Simulation summary

HgZn2SeTe2 (P3m1), at a pressure of 2 GPa by B3LYP → calculated bandgap 0.90 eV
SnSi3CGe3 (Cm) by DFT-PBE → shortest Ge–neighbor distance in the first coordination shell 2.388 Å, longest Ge–X distance (X = first-shell neighbor) 2.677 Å
LuScO3 (R3m), -1.5% uniaxial strain along [0001] by DFT-PBEsol → unit-cell parameter a 3.490 Å, c lattice constant 18.07 Å, density ρ 7.004 g/cm^3, mean distance to the closest neighbouring atom 2.063 Å, shortest O–neighbor distance in the first coordination shell 2.022 Å, longest O–X distance (X = first-shell neighbor) 2.303 Å
bct Si (I4/mmm) by GFN1-xTB (tight binding) → bulk modulus 78 GPa [experiment: Si (diamond, Fd-3m): bulk modulus 97.7 GPa (0 K)]
ordered Ge0.5Si1.5C3 (R3m), at a pressure of 1.5 GPa by rev-vdW-DF2 → relative volume variation -1.220 %
RuCo3 (C2/m) by DFT-PBE → calculated bandgap 0.00 eV
Nb2SiN (P4/mmm) by DFT-PBE → bulk modulus 193 GPa
CsCl-type RhIn by LDA (VWN) → near-Fermi-level density of states (DOS, window half-width ≈ 0.2 eV) 0.606 states/eV per atom, mean Fermi velocity ⟨v_F⟩ 3.888 10⁵ m/s, Drude ħω_p (rms average over x, y and z) 4.804 eV, (ρλ)_avg over directions 12.10 10⁻¹⁶ Ω m²
Ti4VCN4 (Immm) by DFT-PBEsol → formation energy per atom -1.64 eV per atom
HfSnS2Se2 (P2/m), -1.5% equibiaxial strain in (100) by PET-OMat-S+D3(BJ) (machine-learned potential) → E_strain 4.971 meV per atom, average in-plane stress (σ_xx + σ_yy)/2 (tensile > 0) -2.267 GPa
antifluorite Mg2Sn (Fm-3m), at a pressure of 0.5 GPa by DFT (LDA) → atomic volume 24.4 Å³/atom [experiment: Mg2Sn (Fm-3m) at ambient pressure: volume 25.80 Å³/atom (diffraction)]
chromium zirconium niobium nitride (CrZr4NbN6) (P-3m1) by DFT-PBEsol → density ρ 7.530 g/cm^3, mean distance to the closest neighbouring atom 2.201 Å, unit-cell parameter a 3.164 Å, c lattice constant 15.11 Å, avg. NN distance at the Zr site (6 neighbors) 2.252 Å
rutile TaO2 (P42/mnm) by SevenNet-l3i5 (machine-learned potential) → formation energy per atom -2.57 eV per atom
Mg2Sn2SiO8 (C2/m) by rigid-ion Morse (force field) → atomic volume 11.6 Å³/atom
tungsten sulfide (WS2), atomically thin sheet, +0.8% in-plane uniaxial strain perpendicular to the shortest lattice vector by Stillinger-Weber (force field) (remark: without LO-TO splitting) → highest-frequency Γ mode without LO–TO splitting 486 1/cm
SrHfMo2P6 (Pma2) by DFT-PBEsol → unit-cell parameter a 5.734 Å, b 5.098 Å, c lattice constant 11.82 Å, density ρ 6.189 g/cm^3, mean distance to the closest neighbouring atom 2.477 Å, shortest Sr–neighbor distance in the first coordination shell 2.962 Å
LaTiO2S (P4/mmm), at a pressure of 12 GPa by DFT (r2SCAN) → near-Fermi-level density of states (DOS, window half-width ≈ 0.2 eV) 0.335 states/eV per atom
Ta2Re2SeTe7 (P3m1), at a pressure of 3 GPa by r²SCAN+rVV10 → near-Fermi-level density of states (DOS, window half-width ≈ 0.4 eV) 0.671 states/eV per atom
lanthanum lutetium aluminum oxide (LaLuAl2O6) (R32) by DFT (r2SCAN) (remark: doubtful: it includes the strain energy of another functional's geometry) → formation energy per atom -3.62 eV per atom
Ti2CN (R-3m) by DFT-PBEsol → near-Fermi-level density of states (DOS, window half-width ≈ 0.2 eV) 0.321 states/eV per atom, mean Fermi velocity ⟨v_F⟩ 6.105 10⁵ m/s
Ba8Sb4OH2 (I4/mmm) by MACE-MPA-0 (machine-learned potential) → formation energy per atom -1.19 eV per atom
mercury antimonide (Hg3Sb) (Pmm2), using the Ag3Sb cell parameters by DFT (r2SCAN) → near-Fermi-level density of states (DOS, window half-width ≈ 0.2 eV) 0.400 states/eV per atom, mean Fermi velocity ⟨v_F⟩ 9.962 10⁵ m/s
GaBP2 (P-4m2) by DFT-PBEsol → bulk modulus 117 GPa
rock-salt RbBr (Fm-3m), -3% uniaxial strain along [001] by DFT-PBEsol → m_e* 0.36 m0
Ni6PbSb (P4/mmm) by DFT (r2SCAN) → near-Fermi-level density of states (DOS, window half-width ≈ 0.2 eV) 0.553 states/eV per atom
lutetium niobium selenide (LuNbSe6), atomically thin sheet by DFT-PBEsol → unit-cell parameter a 3.537 Å, b 5.258 Å, mean distance to the closest neighbouring atom 2.584 Å, thickness t measured between outermost atomic centres 6.656 Å
ordered Hf0.25Zr0.75O2 (Cmmm), using the HfSn3O8 cell parameters by DFT (r2SCAN) → hole effective mass (harmonic mean over directions) 1.869 m0
barium hafnium zirconium oxide (Ba2HfZrO6) (P4/mmm), +1.5% [100] uniaxial strain by DFT-PBE → c lattice constant 4.207 Å, density ρ 7.028 g/cm^3, mean distance to the closest neighbouring atom 2.279 Å, shortest O–neighbor distance in the first coordination shell 2.103 Å, longest O–X distance (X = first-shell neighbor) 2.132 Å, mean lateral strain ε_lat -0.358 %
HgZnSSe (P3m1) by DFT-PBEsol → unit-cell parameter a 4.065 Å, c lattice constant 13.37 Å, density ρ 6.543 g/cm^3, mean distance to the closest neighbouring atom 2.444 Å
In-Au-Cu-Sn compound In3Au2CuSn6 (P-3m1), using the Pd3Au2CuSn6 cell parameters by DFT-PBE → mean distance to the closest neighbouring atom 2.707 Å, avg. NN distance at the In site (8 neighbors) 2.889 Å
B3P2As (I-4m2), -0.5% uniaxial strain along [100] by DFT (r2SCAN) → atomic volume 12.3 Å³/atom
rock-salt BaS (Fm-3m) by hybrid DFT (HSE06) → calculated lowest direct band-gap energy E_dir 3.322 eV [experiment: smallest direct gap 3.94 eV (NaCl structure, 2 K, at X)]